With DFT-LDA, we obtain for NbOCl3 (P42/mnm) (pressure: 4.5 GPa) a hole mass (harmonic mean over directions) of 1.028 m_e.
With GGA-PBEsol, we obtain for CaCu5-type LaCo5 (P6/mmm) (pressure: 9 GPa) a lattice constant a of 4.816 Å, a lattice constant c of 3.890 Å, a density of 9.213 g/cm³, a mean distance to the nearest neighbour of 2.456 Å, a shortest distance from Co to its first shell of neighbours of 2.391 Å and a longest distance from Co to its first shell of neighbours of 2.408 Å. Experimentally, LaCo5 (CaCu5 type, P6/mmm) at ambient pressure has a density of 8 g/cm³. Experimentally, LaCo5 (P6/mmm) at ambient pressure has a = 5.108, c = 3.95 Å (degassed, hydrogen removed).
Calculations on Ge2BiSbSe5 (Cm) with PET-OMat-S (machine-learned potential) yield a volume of 28 Å³ per atom.
Calculations on CrZrCN (R3m) ((0001)-plane biaxial strain: -1%) with r2SCAN+rVV10 (remark: not the ground state) yield a magnetic moment of 0.7 μB per atom.
Calculations on Mn6IrNiN2 (Fm-3m) with PW91 yield a magnetic moment of 1.8 μB per atom.
Calculations on C49 TiSi2 with GGA-PBEsol yield a lattice constant a of 3.518 Å, a lattice constant b of 13.35 Å, a lattice constant c of 3.556 Å, a density of 4.139 g/cm³, a mean distance to the nearest neighbour of 2.486 Å and a shortest distance from Si to its first shell of neighbours of 2.393 Å. As measured, TiSi2 (Cmcm) has a density of 3.9 g/cm³ (C49). As measured, TiSi2 (Cmcm) has a = 3.55, b = 13.49, c = 3.55 Å (film, X-ray diffraction, on the paper's own axes).
With GGA-PBEsol, we obtain for WC-type NbN a density of states within about 0.2 eV of the Fermi level of 0.118 states/eV per atom, a shear modulus (Hill average) of 228.3 GPa, a Young's modulus (Hill average) of 559.2 GPa, an elastic constant C11 of 604.0 GPa, an elastic constant C12 of 222.6 GPa and an elastic constant C13 of 148.4 GPa. In experiments on NbN (hexagonal epsilon, P63/mmc), the shear modulus is 201 GPa (ceramic, 300 K, ultrasonic measurements). In experiments on NbN (hexagonal), the Young's modulus is 480 GPa.
Calculations on Ag5PS4I2 (Amm2) with GGA-PBEsol yield a volume of 23 Å³ per atom.
Calculations on B2 NiGa with SCAN (remark: without LO-TO splitting) yield a highest zone-center phonon of 214 cm⁻¹.
Calculations on Zn6SeTe5 (P3m1) (+1% uniaxial strain along [1-100]) with GGA-PBEsol yield an electron effective mass of 0.11 electron masses.
Calculations on Fe2RuPd2Ni3 (Pmm2) ((010)-plane biaxial strain: +0.75%) with PET-OMat-S (machine-learned potential) yield a volume of 13 Å³ per atom.
Calculations on CoMnO3 (R-3) (+0.8% biaxial strain in the (0001) plane) with DFT-LDA (remark: not the ground state) yield a theoretical band gap of 0.0 eV.
Calculations on ordered PtNiSi0.5Ge1.5 (Pm) ((010)-plane biaxial strain: -1.5%) with GGA-PBEsol yield a density of states within about 0.2 eV of the Fermi level of 0.297 states/eV per atom, an energy relative to the unstrained cell of 3.441 meV/atom and a mean in-plane stress, positive in tension of -2.546 GPa.
Calculations on ordered PbS0.5Se0.5 (Pmm2) with vdW-DF2 yield a theoretical smallest direct gap of 0.408 eV. As measured, PbS0.5Se0.5 (alloy, Fm-3m) has a band gap of 0.33 eV (300 K).
Calculations on Nb3CN (R3m) with GGA-PBEsol yield a formation energy of -0.8 eV per atom.
With GGA-PBE, we obtain for GaVO4 (Pmc21) a theoretical smallest direct gap of 1.436 eV.
With DFT-LDA, we obtain for ordered MoSSe0.25Te0.75 (Pm) ((001)-plane biaxial strain: +1%) a hole mass (harmonic mean over directions) of 1.091 m_e.
Calculations on ordered Hf0.5Zr0.5NbO4 (C222) with GGA-PBE yield a volume of 14 Å³ per atom.
With MACE-MPA-0 (machine-learned potential), we obtain for SrCuOS (Cmcm) a formation energy of -1.4 eV per atom.
Calculations on ordered Mg0.5Zn0.5O (P4/mmm) with GGA-PBE yield a lattice constant a of 3.040 Å, a lattice constant c of 4.290 Å, a density of 5.096 g/cm³, a mean distance to the nearest neighbour of 2.145 Å and a shortest distance from Zn to another atom of 2.145 Å.
Calculations on Pd3Ni4Ge4Si (I4mm) with WC yield a volume of 14 Å³ per atom.
With PET-OMat-S (machine-learned potential), we obtain for SrAl2Te4 (I422) (using the BaAl2Te4 cell parameters) (remark: without LO-TO splitting) a highest zone-center phonon of 337 cm⁻¹.
With GGA-PBE, we obtain for CsLiTa2O6 (Fm-3m) (remark: without LO-TO splitting) a highest zone-center phonon of 845 cm⁻¹.
Calculations on Mn2NCl (P3m1) with PET-OMat-S (machine-learned potential) yield a volume of 14 Å³ per atom.
Calculations on α-MnTe (-3% biaxial strain parallel to (0001), zero out-of-plane strain) with GGA-PBE yield a magnetic moment of 0.0 μB per atom.
Calculations on InGaAl4N6 (Cm) with GGA-PBEsol yield an electron effective mass of 0.25 electron masses.
With PET-MAD-S 1.6 (machine-learned potential), we obtain for Hf3Ru3As2P (P-6) a formation energy of -1.0 eV per atom.
With DFT-LDA, we obtain for Li2TaSbO6 (R3) (remark: without LO-TO splitting) a highest zone-center phonon of 863 cm⁻¹.
With PET-MAD-S 1.6 (machine-learned potential), we obtain for Pt4SiSn3 (Pm) a lowest optical phonon at the zone centre (negative if imaginary) of 38.54 cm⁻¹.
Calculations on NiAs-type MoN (P63/mmc) (+2.4% uniaxial strain along [0001]) with GGA-PBE yield a volume of 10 Å³ per atom. When unstrained MoN (P63mc) is measured, the volume is 10.01 Å³/atom (diffraction).
With PET-OMAD-S (machine-learned potential), we obtain for In4NPAs2 (Pm) (under uniaxial strain of -2.4% in the [010] direction) an energy relative to the unstrained cell of 3.643 meV/atom and a uniaxial stress, positive in tension of -1.957 GPa.
Calculations on KSbS2 (R-3m) with GGA-PBE yield an electron effective mass of 0.25 electron masses.